Computed values

K$_{2}$MnS$_{2}$ (space group Ibam, orthorhombic), uniaxial [100] strain of -0.75%; r2SCAN; unit-cell edge length a: 6.813 Å; length of lattice vector b: 12.71 Å; c-axis lattice parameter: 6.284 Å; ρ: 2.407 g/cm3; avg. NN distance r$_{NN}$: 2.733 Å; distance from sulfur to the closest atom in its first coordination shell: 2.439 Å [experimental value: K2MnS2 (Ibam): a = 6.932, b = 12.636, c = 6.179 Å (diffraction, on the paper's own axes)]